Compound  Space group  System  Functional  Remark  Volume [Å3/atom]  expt.
trigonal GaAl$_2$  P$\bar{3}$m1, trigonal  uniaxially strained by +1.5% along [0001]  PET-OMAD-S (machine-learned potential)  -  16.5  -
hcp La  P6$_3$/mmc, hexagonal  -  GGA-PBE  -  37.9  La (Fm-3m): volume = 37.30 Å³/atom (diffraction)
orthorhombic BAlPSb  Pmm2, orthorhombic  -  GGA-PBE  -  19.4  -
Si2CGe  P-4m2  -  GGA-PBEsol  -  14.9  -
tetragonal Ca$_2$TiCrO$_6$  P4/mmm, tetragonal  -  PET-OMat-S (machine-learned potential)  -  11.4  -
SiMo  Pm-3m  -  GGA-PBE  -  14.1  -
rhombohedral CoAlO$_3$  R$\bar{3}$, rhombohedral  -  AM05  -  8.5  -
MnSe  P63/mmc  +1% uniaxial strain along [0001]  r²SCAN  -  19.8  unstrained MnSe (P63mc): volume = 24.70 Å³/atom (diffraction)
monoclinic Al$_2$AsSb  Cm, monoclinic  Cm-ordered, unlike-pair fraction 44%  GGA-PBEsol  -  26.0  -
cuprite-type Ag$_2$O  -  -  r²SCAN  -  17.9  volume = 17.50 Å³/atom (diffraction)
monoclinic WGeSi  C2/m, monoclinic  (010) in-plane biaxial strain of -1.2%  r²SCAN  -  14.0  -
Co  Fm-3m  -  PW91  -  11.0  volume = 11.13 Å³/atom (291 K, diffraction)
CuPt-ordered InAlP$_2$  R3m, rhombohedral  -  GFN1-xTB (tight binding)  -  23.8  -
WSTe  R3m  -  r2SCAN+rVV10  -  21.4  -
orthorhombic AlSb  Pmmn, orthorhombic  (100) in-plane biaxial strain of +1.6%  SevenNet-0 (machine-learned potential)  doubtful  24.1  unstrained AlSb (F-43m): volume = 28.86 Å³/atom (diffraction)
rhombohedral GeGa$_2$Te$_4$  R$\bar{3}$m, rhombohedral  pressure: 3 GPa  rev-vdW-DF2  -  25.2  -
monoclinic Al$_3$Ga$_3$As$_4$P$_2$  Cm, monoclinic  -  GGA-PBE  -  22.6  -
wurtzite GaP  -  -  GGA-PBEsol  -  20.1  GaP (F-43m): volume = 20.24 Å³/atom (diffraction)
SrGeTeS6  P312  -  PET-OMAD-S (machine-learned potential)  -  24.4  -
tetragonal KLiTe  P4/nmm, tetragonal  (001) in-plane biaxial strain of +2%  GGA-PBE  -  31.0  unstrained KLiTe (P4/nmm): volume = 30.12 Å³/atom (diffraction)
Pb3ZrTi2O9  Pm  +2.4% biaxial strain in the (001) plane  MACE-MPA-0+D3(BJ) (machine-learned potential)  -  14.0  -
hexagonal MnS  P6$_3$/mmc, hexagonal  uniaxially strained by -1.2% along [0001]  GGA-PBE  -  16.0  unstrained MnS (F-43m): volume = 21.95 Å³/atom (diffraction)
rhombohedral ZnSiPSb  R3m, rhombohedral  -  GGA-PBE  -  23.8  -
gamma-P$_3$N$_5$  -  (001) in-plane biaxial strain of -2.4%  PET-OMat-S (machine-learned potential)  -  9.3  unstrained P3N5 (Imm2): volume = 9.25 Å³/atom (diffraction)